Compound, Space group, System, Theory, Result, observed
alpha-quartz SiO2, P3221, -, DFT (r2SCAN), VRH shear modulus G 44.36 GPa; E_VRH 95.94 GPa; elastic stiffness coefficient c11 86.04 GPa; elastic stiffness coefficient c12 7.77 GPa; elastic stiffness coefficient c13 12.89 GPa; elastic stiffness coefficient c33 107.3 GPa, "shear modulus 44.3 GPa (295 K, Voigt-Reuss-Hill average of measured elastic constants), Young's modulus 95.6 GPa (single crystal, Hill average of measured single-crystal constants), C11 86.7 GPa (quartz, single crystal, 293 K), C12 7 GPa (α quartz, single crystal, constant electric field), C13 11.91 GPa (quartz, single crystal, constant electric field), C33 107.1 GPa (alpha quartz, single crystal)"
PtMg3Si3Ge2, "P-62m, #189", on the lattice of Mg3PtGa3Ge2, DFT (r2SCAN), N(E) within ~0.2 eV of EF 0.293 states/eV per atom, -
PbTa2, "I4/mmm, #139", -, PET-OMat-S (machine-learned potential), lowest zone-center optical phonon frequency (negative if imaginary) 113.3 1/cm, -
IrNaSSe, "R3m, #160", -, DFT (r2SCAN), formation energy from the elements -0.8 eV per atom, -
AlCu, P6/mmm, +1.2% uniaxial strain along [1-100], DFT (PBEsol), N(E) within ~0.2 eV of EF 0.307 states/eV per atom; strain energy per atom 0.744 meV per atom; uniaxial normal stress (compression negative) 1.492 GPa, -
Bi2Zn3Sr3Na3As, "Imm2, #44", -, PET-OMat-S (machine-learned potential), V/N 29 A^3/atom, -
Ba2Ca2Au4As3P, Cm, at 1 GPa, DFT (r2SCAN), V/N 24 A^3/atom, -
CoRu2Cu, P4/mmm, -, PBEsol+SOC, computed bandgap 0.0 eV, -